Simulation summary

compound	symmetry	system	functional	theoretical Eg [eV]	experimental value
Nb3Mo3AgAl	Pmm2	-	WC	0.00	-
Zr2HgN2	P4mm	-	GGA-PBEsol	0.00	-
cubic perovskite strontium titanium trioxide	-	at p = 4 GPa	GGA-PBE	1.85	SrTiO3 (Pm-3m) at ambient pressure: band gap = 3.2 eV (powder, photoelectrochemical photocurrent spectrum)
Hf₂ZrNbO₈	Pmm2	-	RPBE	0.00	-
GeSi₄C₅	I4̄	uniaxial [110] strain of -3%	GGA-PBEsol	0.98	-
NbReP	Pnma	at the lattice parameters of NbMnP	GGA-PBEsol	0.00	-
lead(II) titanate	R3m	at the lattice parameters of BaTiO₃	HSEsol	3.54	-
LuAuGe	P63mc	+0.5% uniaxial strain along [0001]	GGA-PBEsol	0.00	-
Sc₂BiO₄I	P4/mmm	-	rev-vdW-DF2	2.11	-
CoAg₃Cu₂Sn₆	P3̄m1	-	GGA-PBEsol	0.00	-
GaAlO3	R3c	-3% biaxial strain in the (0001) plane, other dimensions held	HSE06@PBE	6.01	GaAlO3 (alloy, R-3c): band gap = 6.45 eV (film, XPS energy-loss onset)
L12 Pd₃Au	-	(110)-plane biaxial strain: -2%	r²SCAN	0.00	-
CoAuGe₂	Pmn2₁	uniaxial [100] strain of -4.5%	GGA-PBEsol	0.00	-
silicon(IV) oxide	P6₂22	-	HSE06@PBE	7.38	SiO2 (phase not stated): band gap = 8.8 eV
Hf₂ZrO₆	Immm	at p = 3 GPa	GGA-PBEsol	3.54	-
indium orthoniobate	P4̄m2	at p = 4 GPa	PBE0@PBE	4.68	-
Ga3PO7	R3m	-	r²SCAN+rVV10	4.09	-
orthorhombic BaF2	Pnma	-	GGA-PBE	6.95	BaF2 (cubic fluorite, Fm-3m): band gap = 11.0 eV
titanium(IV) oxide (anatase)	-	-	LDA+U	2.38	optical gap = 3.2 eV (the edge, not the first allowed direct transition, at room temperature, by optical absorption)
Mg₂SnSiN₄	I4̄	(001)-plane biaxial strain: -1%	HSE06@PBE	3.44	-
AsPSeTe₂	R3m	-	LDA	0.23	-
ScGaO3	C2/m	on the lattice of InGaO3	r²SCAN	3.81	-
VWCrN₃	P3m1	at the lattice parameters of TaWCrN₃	GGA-PBEsol	0.00	-
β-trisilicon tetranitride	P6₃/m	-	GGA-PBE	4.32	Si3N4 (amorphous): band gap = 5.0 eV (298 K)
LuYAl₂O₆	R32	-	LAK	5.99	-
matlockite PbFCl	-	uniaxial [001] strain of -4.5%	HSE06@PBE	4.53	unstrained PbFCl (P4/nmm): optical gap = 4.59 eV (single crystal, transmission edge)
Ge3Si3N8	C2	-1% uniaxial strain along [001]	HSE06@PBE	4.48	-
Ga6AlN3As4	R3m	-	GGA-PBE	0.00	-
Sc₂AlN₃	P3̄m1	uniaxial [0001] strain of +1.2%	HSE	1.53	-
Hf₂Zr₃C₅	R3̄m	uniaxial [11̄00] strain of -0.5%	GGA-PBEsol	0.00	-
IrCS₄	P2₁/c	uniaxial [100] strain of +1.5%	GGA-PBE	0.00	-
Ta₃CN₂	Amm2	-	GGA-PBEsol	0.00	-